Simulation summary

B3LYP predicts that orthorhombic perovskite NaMnF3 has a ΔEf of -3.03 eV/atom.
PET-MAD (a learned potential that was trained on r²SCAN), at its own relaxed structure and not DFT's gives B1 PbS a ΔEf of -0.68 eV/atom. As measured, it has a formation enthalpy of -100.4 kJ/mol (298 K).
PET-OMATPES (a learned potential that was trained on r²SCAN), at its own relaxed structure and not DFT's gives cubic CeIn3 (space group Pm-3m, #221) an average volume per atom of 26.0 A^3/atom. In the lab, CeIn3 (Pm-3m) shows a volume of 25.80 Å³/atom (diffraction).
optB86b-vdW gives stannite Cu2CdSnSe4 a ΔEf of -0.33 eV/atom.
QSGW predicts that demicheleite-(I) (BiSI) (space group Pnma) (on the r2SCAN+rVV10 structure) has a calculated minimum direct band gap of 3.01 eV. As measured, it has a smallest direct gap of 1.63 eV (room-temperature photoluminescence peak).
r²SCAN0 gives ε-FeSi (space group P2_13, #198) a calculated minimum direct band gap of 1.01 eV. Experimentally, it has a smallest direct gap of 0.08 eV (single crystal, 4.2 K, infrared reflectivity and THz spectroscopy).
r²SCAN+D4 gives rock salt CsF (space group Fm-3m, #225) a ΔEf of -2.88 eV/atom. As measured, it has a formation enthalpy of -554.7 kJ/mol (B1, 298.15 K).
PBE+D3 predicts that orthorhombic La4FeSb2Se10 (space group Pbcm, #57) (remark: D3 may have made this false) has an average volume per atom of 24.7 A^3/atom. Measurements on it find a volume of 25.19 Å³/atom (293 K, diffraction).